Simulation summary

formula	symmetry	case	functional	remark	result	experiment
Ga5P2As2Sb	R3m, no. 160	(0001) biaxial strain, ε = +3%	DFT-PBE	-	calculated bandgap energy 0.00 eV	-
TiSiC2	P63mc, no. 186	-	DFT-PBEsol	-	effective mass of electrons 0.66 m_e	-
WZ indium monoarsenide	-	-	DFT-PBEsol	-	lowest zone-centre optic mode frequency (negative when imaginary) 36.39 cm-1	-
Au5Bi	R32, no. 155	-	PW91	-	calculated bandgap energy 0.00 eV	-
Tc2Al	I4/mmm, no. 139	uniaxially strained by -2.25% along [001]	RPBE	-	density of states within about 0.2 eV of the Fermi energy 0.548 states/eV per atom; average vF 4.401 10⁵ m/s	-
CoCuSn8	C222, no. 21	-	DFT-PBE	-	density of states within about 0.2 eV of the Fermi energy 0.399 states/eV per atom	-
Hf2Ti5IrSi8	Pm	+2.4% biaxial strain in the (010) plane	DFT (LDA)	-	density of states within about 0.4 eV of the Fermi energy 0.519 states/eV per atom	-
Zr3Mo3Bi2	R32, no. 155	(0001) biaxial strain, ε = -2%	DFT-PBE	-	lattice parameter along the a axis 7.508 Å; c-axis lattice parameter 9.640 Å; calculated density 10.37 g/cm^3; avg. NN distance rNN 2.768 Å; shortest bond length from Bi to its first coordination sphere 2.975 Å; maximum first-shell bond length around bismuth 3.038 Å	-
AlTiCN	P4/mmm, no. 123	-	DFT-PBEsol	-	density of states within about 0.2 eV of the Fermi energy 0.063 states/eV per atom	-
α-beryllium diiodide	-	-	PBE0@PBE	-	calculated bandgap energy 5.60 eV	-
hexagonal Laves phase ScFe2	-	+2% biaxial (0001) strain at constant perpendicular cell length	DFT-PBEsol	-	magnetic moment per atom 0.88 μB per atom	ScFe2 (P63/mmc): net moment = 0.773 μB/atom (at 4 K, from magnetisation isotherms, on a powder)
α-wolfram	-	-	PBE+SOC	-	density of states within about 0.2 eV of the Fermi energy 0.433 states/eV per atom; average vF 8.124 10⁵ m/s	-
CuInTe2	R-3m	-	PET-MAD-S 1.6 (machine-learned potential)	-	lowest zone-centre optic mode frequency (negative when imaginary) 40.00 cm-1	-
Cu3Sn	P63/mmc, no. 194	uniaxially strained by -1.5% along [1-100]	DFT-PBEsol	doubtful	density of states within about 0.2 eV of the Fermi energy 0.284 states/eV per atom	-
NaBaCeAsO6	F-43m, no. 216	-4.5% biaxial (001) strain at constant perpendicular cell length	DFT-PBEsol	-	strain energy Es 75.63 meV per atom; average in-plane stress (tensile positive) -22.12 GPa	-
PbMnCl6	Pmma	-	DFT (LDA)	-	magnetic moment per atom 0.48 μB per atom	-